Calculated properties

fcc Cu; AM05; B0: 175 GPa; vs measured: bulk modulus 140 GPa (cold-drawn)
fluorite-type PtAl2 (Fm-3m), on the lattice of PtGa2; PET-OMat-S (machine-learned potential); B0: 107 GPa
Mg₄Se₃Te (P3m1); SevenNet-0+D3(BJ) (machine-learned potential); B0: 48 GPa
Sc4YN5 (R-3m); SevenNet-l3i5+D3(BJ) (machine-learned potential); B0: 192 GPa
CdCuO2 (P4/mmm); DFT (PBE); B0: 136 GPa
Fe₂O₆Rb (Fd-3m); PET-OMat-S (machine-learned potential); B0: 71 GPa
rock salt InN, constrained to the ScN lattice; DFT (LDA); B0: 340 GPa; vs measured: InN (rock-salt, Fm-3m): bulk modulus 163 GPa (high-pressure phase, zero-pressure value, energy-dispersive XRD)
NbSi₄Ta (P2); MACE-MPA-0 (machine-learned potential); B0: 241 GPa
AgBr₄CuRb (P4/nmm); MACE-MPA-0 (machine-learned potential); B0: 17 GPa
NiCu2 (Fm-3m); DFT (PBEsol); B0: 137 GPa
Sb2STe2 (R3m); PBE+D3(BJ); B0: 42 GPa
NbO₆SnSr₂ (Pmm2); SevenNet-0 (machine-learned potential) (remark: doubtful); B0: 140 GPa
open-framework Si (Si24) (Cmcm); DFT (LDA); B0: 81 GPa; vs measured: bulk modulus 91 GPa (powder, synchrotron X-ray diffraction in a diamond anvil cell)
TiGeO4 (Cmmm), on the lattice of SnGeO4; MACE-MPA-0 (machine-learned potential); B0: 136 GPa
Pb5CdTe6 (C2/m); GFN1-xTB (tight binding); B0: 76 GPa
Cl₅CsPbSn (Fmmm); DFT (LDA); B0: 25 GPa
zinc-blende InSb (F-43m); DFT (r2SCAN); B0: 43 GPa; vs measured: bulk modulus 46.9 GPa (298 K, adiabatic)
GaInS₂ (P-6m2); optB88-vdW; B0: 35 GPa
CrNbSe₄ (P-6m2); rVV10 (remark: doubtful); B0: 47 GPa
BBiO₄ (I-4); DFT (PBEsol); B0: 28 GPa
HfSi₄V₂Zr (Pm); PET-OMat-S (machine-learned potential); B0: 155 GPa
As₃CaLi₃Mn (R-3); PET-OMat-S (machine-learned potential); B0: 42 GPa
PbSrZr2O6 (Cmmm); SevenNet-0+D3(BJ) (machine-learned potential); B0: 154 GPa
ScAl3C3 (P63/mmc); DFT (PBEsol); B0: 174 GPa